crystal & space group & system & method & mean atomic volume [Å3/atom] & experimental value \\
\hline
NaLaFe4P4 & P4/mmm, tetragonal & spin-restricted & r2SCAN+rVV10 & 14.6 & - \\
CsUO3Cl & P2_1/m, monoclinic & - & r2SCAN & 23.1 & volume 22.59 Å³/atom (296 K, diffraction) \\